DFT results

| Crystal | Space group | System | Functional | Result | lab value |
|---|---|---|---|---|---|
| hexagonal barium aluminum oxide | P6_322 | - | HSE06 | calculated lowest direct band-gap energy E_dir 5.760 eV | BaAl2O4 (P63): band gap = 5.8 eV (approximate) |
| tetragonal Sr2SeF2 | I4/mmm | - | GLLB-SC | hole effective mass (harmonic mean over directions) 0.964 m_0 | - |
| monoclinic ThNa2K2S4 | C2/m | - | SevenNet-l3i5 (machine-learned potential) | B0 23 GPa | - |
| orthorhombic ZnCuPt2 | Pmmm | - | r²SCAN | cell volume per atom 14 Å³ per atom | - |
| orthorhombic SnMgPbTe3 | Imm2 | - | r²SCAN | hole effective mass (harmonic mean over directions) 0.138 m_0 | - |
| rhombohedral RhRbSe2 | R-3m | - | MN15 | calculated lowest direct band-gap energy E_dir 3.300 eV | - |
| Ge3Si | Pmma | -3% biaxial strain in the (010) plane | PET-MAD-S 1.6 (machine-learned potential) | ΔE vs. the undeformed cell 19.03 meV atom⁻¹; mean in-plane stress (negative in compression) -4.811 GPa | - |
| trigonal Ti3TaSb2P2 | P3m1 | - | PET-OMat-S (machine-learned potential) | Voigt–Reuss–Hill shear modulus 66.92 GPa; Young's modulus E in the Hill approximation 169.1 GPa; C11 183.8 GPa; C12 74.00 GPa; C13 94.25 GPa; C33 181.8 GPa | - |
| cubic PdPtZrY | F-43m | - | vdW-DF2 | B0 108 GPa | - |
| wurtzite cadmium monoxide | - | optimized starting from the Cmc2_1 phase | HSE06 | calculated energy gap 1.1 eV | CdO (Fm-3m): optical gap = 2.1 eV (mostly optical data, may exceed electronic gap) |
| hexagonal AlIrZr | P6_3/mmc | - | PBEsol | cell volume per atom 17 Å³ per atom | - |
| CaCl2-type ruthenia | - | - | MACE-MPA-0 (machine-learned potential) | cell volume per atom 11 Å³ per atom | RuO2 (P42/mnm): volume = 10.46 Å³/atom (diffraction) |
| cubic Cu4YCa | F-43m | - | r²SCAN | cell volume per atom 17 Å³ per atom | - |
| monoclinic WScMgCaO6 | Cm | - | r²SCAN | cell volume per atom 12 Å³ per atom | - |
| 1T-palladium diselenide | P-3m1 | at 20 GPa | BLYP | density of states within about 0.2 eV of the Fermi energy 0.432 states/eV per atom; average band velocity magnitude at EF 6.159 10⁵ m/s | - |
| rhombohedral Fe3Ti2P2 | R3m | - | r2SCAN-L | cell volume per atom 12 Å³ per atom | - |